Cr4ZnSiC2 (P-6m2), -0.8% biaxial strain in the (0001) plane; PET-OMAD-S (machine-learned potential); volume: 10.4 Å³/atom
ordered CaBr₁.₅I₀.₅ (P6̄m2); LDA; electron effective mass: 0.40 m_e
ordered CdMnSe₀.₅Te₁.₅ (P3m1); GGA-PBE; calculated band gap: 0.00 eV
AlSb (F-43m); LDA; volume: 28.8 Å³/atom [observed: volume = 28.86 Å³/atom (diffraction)]
BaCdN2C2S2Cl2 (Pm); GGA-PBEsol; calculated smallest direct gap: 2.522 eV
RuCoIrSi₆ (Imm2); LDA; density of states within about 0.2 eV of the Fermi level: 0.347 states/eV per atom
LuPtBi (P4₂/mmc); PET-OMAD-S (machine-learned potential); energy relative to the F-43m order: 260.7 meV/atom
RuNbO4 (Cmmm); GGA-PBE; volume: 11.5 Å³/atom
Mg₂CdZn₃O₆ (Cm), -2.25% uniaxial strain along [001]; vdW-DF-cx; calculated band gap: 1.22 eV
Ca₂TiSnO₆ (P4/mmm); GGA-PBE; electron effective mass: 0.67 m_e
KLaSn₂O₆ (P4/mmm); GGA-PBE; lattice constant a: 4.098 Å; lattice constant c: 8.267 Å; density: 6.118 g/cm³; mean distance to the nearest neighbour: 2.211 Å; shortest distance from Sn to its first shell of neighbours: 2.036 Å; longest distance from Sn to its first shell of neighbours: 2.098 Å
IrZn (P6₃/mmc), on the lattice of IrSn; GGA-PBEsol (remark: doubtful); density of states within about 0.2 eV of the Fermi level: 1.400 states/eV per atom; mean Fermi velocity: 3.051 10⁵ m/s
cubic BaTiO3 (Pm-3m); rSCAN; calculated smallest direct gap: 2.360 eV [observed: band gap = 3.41 eV (thermal gap from high-temperature equilibrium conductivity (above 600 C), conductivity minimum vs PO2)]
3R-copper aluminum oxide; GGA-PBE; calculated band gap: 1.80 eV
Mn3ZnTe4 (P-43m); HSE; largest spin moment on one atom: 4.520 μB
Li₂VNbO₆ (Fm3̄m); LDA+U (remark: doubtful); hole mass (harmonic mean over directions): 1.594 m_e